DFT results

ZrAgAu (space group I4mm, #107) was studied in HSE06, where its ΔH_f equals -0.34 eV per atom.
HfW2N2 (space group Immm, #71) was studied in GGA-PBEsol, where its ΔH_f equals -0.67 eV per atom.
FeRhCu4 (space group Amm2) was studied in r²SCAN, where its ΔH_f equals 0.07 eV per atom.
Ta2NbPtS8 (space group Pmm2, #25) was studied in rVV10, where its ΔH_f equals -0.90 eV per atom.
Within HSE06, AcCuSeO6 (space group P312, #149) (remark: doubtful: two programs disagree under PBEsol) is found to have a ΔH_f of -1.43 eV per atom.
Within HSE06, BaCaCuGa (space group R3m) is found to have a ΔH_f of -0.24 eV per atom.
V2Nb3N5 (space group P-6m2, #187) was studied in mBEEF, where its ΔH_f equals -1.17 eV per atom.
Within HSE06, Sr3ZnAl3Si2 (space group P-62m) (remark: doubtful: it includes the strain energy of another functional's geometry) is found to have a ΔH_f of -0.28 eV per atom.
Li5HBr3F (space group Cm, #8) was studied in SevenNet-l3i5 (machine-learned potential), where its ΔH_f equals -1.54 eV per atom.
Within SCAN, ZrTiNi (space group P4/nmm) (remark: doubtful: it includes the strain energy of another functional's geometry) is found to have a ΔH_f of -0.28 eV per atom.
ReAlSi (space group P4/nmm, #129) was studied in r²SCAN, where its ΔH_f equals -0.53 eV per atom.
Within PET-MAD-S 1.6 (machine-learned potential), K2Sb2STe2Se (space group P1, #1) is found to have a ΔH_f of -0.72 eV per atom.
Mg2CdZn3S6 (space group P3m1, #156) was studied in BLYP, where its ΔH_f equals -1.12 eV per atom.
Within GGA-PBEsol, CaMn2Sn2 (space group I4/mmm, #139) is found to have a ΔH_f of -0.10 eV per atom.
LaScGeO5 (space group C2/c, #15) was studied in MACE-MPA-0 (machine-learned potential), where its ΔH_f equals -3.04 eV per atom.
SrZn5 (space group P6/mmm, #191) was studied in vdW-DF-cx, where its ΔH_f equals -0.22 eV per atom.
Within GGA-PBEsol, Ni3Sn2Pb (space group R32, #155) is found to have a ΔH_f of -0.18 eV per atom.
Within HSE06, MgCd2ZnO4 (space group R3m) is found to have a ΔH_f of -1.51 eV per atom.
Within MACE-MPA-0 (machine-learned potential), W2Ru2GeSi7 (space group P4mm, #99) is found to have a ΔH_f of -0.21 eV per atom.
SnWMoS6 (space group Cm, #8) was studied in SCAN+rVV10, where its ΔH_f equals -0.58 eV per atom.
TaVMoRu (space group P4mm) was studied in r²SCAN, where its ΔH_f equals -0.31 eV per atom.
NbIrTiAl (space group F-43m) was studied in RPA@PBEsol (remark: not the ground state; doubtful: it includes the strain energy of another functional's geometry), where its ΔH_f equals -0.44 eV per atom.
Within vdW-DF3-opt2, GaN (gallium(III) nitride) (space group P42/mnm, #136) is found to have a ΔH_f of -0.55 eV per atom. In the lab, GaN (P63mc) shows a formation enthalpy of -100 kJ/mol.
BaCaLa2Rh (space group P4/mmm, #123) was studied in GGA-PBEsol, where its ΔH_f equals -0.23 eV per atom.
Ba3Lu4O9 (space group R32, #155) was studied in mBEEF (remark: doubtful: it includes the strain energy of another functional's geometry), where its ΔH_f equals -3.47 eV per atom.
VZrS3Se (space group Cm, #8) was studied in HSE06+D3(BJ), where its ΔH_f equals -1.37 eV per atom.
Within r2SCAN+D3(BJ)-ATM+SOC, Ta2Nb2AsBi3 (space group Pmm2, #25) (remark: doubtful: it includes the strain energy of another functional's geometry) is found to have a ΔH_f of 0.17 eV per atom.
CsAuTe (space group Cmcm, #63) was studied in MACE-MPA-0 (machine-learned potential), where its ΔH_f equals -0.72 eV per atom.
Na2SrPbBr6 (space group R3, #146) was studied in HSE06, where its ΔH_f equals -1.72 eV per atom.
Fr3CsBr4I4 (space group Amm2, #38) was studied in SOGGA, where its ΔH_f equals -1.23 eV per atom.
HfPt2Au (space group P4/mmm, #123) was studied in GAM, where its ΔH_f equals -0.53 eV per atom.
YTi2Ge2 (space group I4/mmm) was studied in LDA, where its ΔH_f equals -0.75 eV per atom.